Benchmark for (C6H13N2)(H2AsO4)·H2O (P-1)

### Volume
| source | value | notes |
|---|---|---|
| MACE-MPA-0+D3(BJ) (machine-learned potential) | 8.7 Å³/atom | calculated |
| HSE06+D3 | 8.173 Å³/atom | calculated |
| r2SCAN+rVV10 | 8.02 Å³/atom | calculated |
| experiment | 8.40 Å³/atom | 120 K, diffraction |